We ran DFT (PBEsol) on layered hexagonal (held flat) Al0.83Sc0.17N with Gd on 2.08% of the cation sites (stress-free, one quasi-random Al39Sc8GdN48 cell) (remark: not checked against measurements) and found that its lattice constant a is 3.386 Å and its lattice constant c is 4.233 Å.
We ran DFT-LDA on a (100) superlattice of rutile TiO2 and SiO2 (2 and 2 cation planes in turn, stress-free, space group Pmn21, the ideal rutile cell's axes) (remark: not checked against measurements) and found that its lattice constant a is 4.410 Å, its lattice constant b is 4.338 Å, its lattice constant c is 2.789 Å and its volume per formula unit is 26.67 Å³.
When Pca21-phase Hf₀.₅Zr₀.₅O₂ doped with 6.25% La and 3.12% Ce (cation-site basis) and containing 1.56% compensating O vacancies (O-site basis) (zero stress, one Zr₁₅Hf₁₄La₂CeO₆₃ special quasirandom structure (SQS)) is calculated with r2SCAN meta-GGA (remark: not checked against measurements), the lattice constant a is 5.301 Å, the lattice constant b is 5.092 Å and the lattice constant c is 5.146 Å.
When MgRh6As4 (P-6m2) is calculated with r2SCAN meta-GGA, the lattice constant a is 7.288 Å and the lattice constant c is 3.626 Å. In the lab, it shows a = 7.271, c = 3.612 Å (diffraction).